KH4F5 (I41/a), sodium at the potassium position, 1 in 4 / HSE / computed widest band gap in the vicinity of the Fermi level: 9.788 eV / computed energy gap between occupied and unoccupied states: 9.788 eV
In3Ga3N2As4 (Cm), neutral As vacancy (site 3 of 3), 36-atom cell / HSE / computed widest band gap in the vicinity of the Fermi level: 0.436 eV / computed energy gap between occupied and unoccupied states: 0.000 eV
strontium bismuth oxide Sr2Bi2O5 (P21/m), zirconium at the bismuth position (site 1 of 2), 1 in 8 / LDA / computed widest band gap in the vicinity of the Fermi level: 2.357 eV / computed energy gap between occupied and unoccupied states: 0.000 eV
α-disodium dichromate (P-1) / HSE / computed widest band gap in the vicinity of the Fermi level: 4.206 eV / computed energy gap between occupied and unoccupied states: 4.206 eV
lanthanum lutetium niobium oxide LaLuNb2O8 (P2), neutral missing oxygen atom (site 2 of 4), 24-atom cell / HSE / computed widest band gap in the vicinity of the Fermi level: 2.831 eV / computed energy gap between occupied and unoccupied states: 1.833 eV
magnesium telluride (MgTe) (R-3m), bismuth at the tellurium position, 1 in 14 / HSE06+D3(BJ) / computed widest band gap in the vicinity of the Fermi level: 1.561 eV / computed energy gap between occupied and unoccupied states: 0.952 eV / net spin magnetisation per cell: 1 Bohr magnetons / max. atomic spin moment m_s: 0.317 Bohr magnetons; vs experiment: undoped MgTe (phase not stated): band gap = 3.49 eV
Cd4SnGeO8 (F-43m) / LDA / computed widest band gap in the vicinity of the Fermi level: 0.347 eV / computed energy gap between occupied and unoccupied states: 0.347 eV
ZrBaSiO5 (C2/c), neutral hydrogen in an interstitial position, 32-atom cell / DD-RSH-CAM / computed widest band gap in the vicinity of the Fermi level: 5.261 eV / computed energy gap between occupied and unoccupied states: 5.261 eV / net spin magnetisation per cell: 1 Bohr magnetons
francium scandium selenide FrScSe2 (P63/mmc), arsenic at the selenium position, 1 in 16 / GGA-PBEsol (remark: doubtful: the moment doesn't fit the electron count, so bands are partly filled on this k-mesh) / computed widest band gap in the vicinity of the Fermi level: 0.788 eV / computed energy gap between occupied and unoccupied states: 0.000 eV
GaIn7PAs7 (P1) / r²SCAN0 / computed widest band gap in the vicinity of the Fermi level: 1.403 eV / computed energy gap between occupied and unoccupied states: 1.403 eV
ordered Ge0.9Si0.1 (Cm), gallium at the germanium position (site 4 of 9), 1 in 45 / r²SCAN+D3(BJ) / computed widest band gap in the vicinity of the Fermi level: 0.514 eV / computed energy gap between occupied and unoccupied states: 0.000 eV
chalcopyrite silver aluminum diselenide (I-42d), tantalum at the aluminum position, 1 in 8 / PBE0 (remark: doubtful) / computed widest band gap in the vicinity of the Fermi level: 1.258 eV; vs experiment: undoped AgAlSe2 (I-42d): band gap = 2.55 eV
beryllium mercury zinc sulfide BeHgZnS3 (Imm2) / GGA-PBEsol / computed widest band gap in the vicinity of the Fermi level: 1.293 eV / computed energy gap between occupied and unoccupied states: 1.293 eV
orthorhombic barium titanium oxide, cadmium at the titanium position, 25% Cd / HSE (remark: doubtful: the cell isn't fully relaxed) / computed widest band gap in the vicinity of the Fermi level: 3.807 eV / computed energy gap between occupied and unoccupied states: 0.000 eV / net spin magnetisation per cell: 0.500 Bohr magnetons / max. atomic spin moment m_s: 0.095 Bohr magnetons; vs experiment: undoped BaTiO3 (perovskite, P4mm): band gap = 3.3 eV (approximate)
Rb2AgCrCl6 (R-3), Br substituting for Cl, 1 in 18 / HSE / computed widest band gap in the vicinity of the Fermi level: 2.755 eV / computed energy gap between occupied and unoccupied states: 2.755 eV / net spin magnetisation per cell: 9 Bohr magnetons / max. atomic spin moment m_s: 2.907 Bohr magnetons
magnesium cadmium tin oxide Mg3CdSn2O8 (C2/m), silicon at the tin position, 1 in 4 / HSE / computed widest band gap in the vicinity of the Fermi level: 3.186 eV / computed energy gap between occupied and unoccupied states: 3.186 eV
copper cadmium gallium telluride CuCd2GaTe4 (I-42m), aluminum at the cadmium position, 1 in 8 / r²SCAN / computed widest band gap in the vicinity of the Fermi level: 0.685 eV / computed energy gap between occupied and unoccupied states: 0.000 eV
scandium indium nitride ScIn2N3 (Immm), neutral antisite scandium on the indium sublattice, 30-atom cell / HSE / computed widest band gap in the vicinity of the Fermi level: 2.147 eV / computed energy gap between occupied and unoccupied states: 2.147 eV
silver tantalate (AgTaO3) (R-3c) / PBE0 / computed widest band gap in the vicinity of the Fermi level: 4.057 eV / computed energy gap between occupied and unoccupied states: 4.057 eV
lanthanum diphosphide (LaP2) (Cc) / HSE / computed widest band gap in the vicinity of the Fermi level: 1.020 eV / computed energy gap between occupied and unoccupied states: 1.020 eV
cesium rubidium magnesium bromide CsRb2MgBr5 (Immm) / HSE / computed widest band gap in the vicinity of the Fermi level: 4.979 eV / computed energy gap between occupied and unoccupied states: 4.979 eV
Mg5Cd3S8 (P-4), neutral Cd-on-Mg antisite (site 4 of 4), 32-atom cell / SCAN / computed widest band gap in the vicinity of the Fermi level: 2.796 eV / computed energy gap between occupied and unoccupied states: 2.796 eV
InCaO2Cl (C2/m), gallium at the indium position, 1 in 6 / HSE / computed widest band gap in the vicinity of the Fermi level: 4.442 eV / computed energy gap between occupied and unoccupied states: 4.442 eV
Cs2KCrBr6 (Fm-3m), neutral Cs vacancy, 30-atom cell / DD-RSH-CAM (remark: doubtful: the moment doesn't fit the electron count, so bands are partly filled on this k-mesh) / computed widest band gap in the vicinity of the Fermi level: 3.724 eV / computed energy gap between occupied and unoccupied states: 0.000 eV / net spin magnetisation per cell: 8.5 Bohr magnetons / max. atomic spin moment m_s: 3.025 Bohr magnetons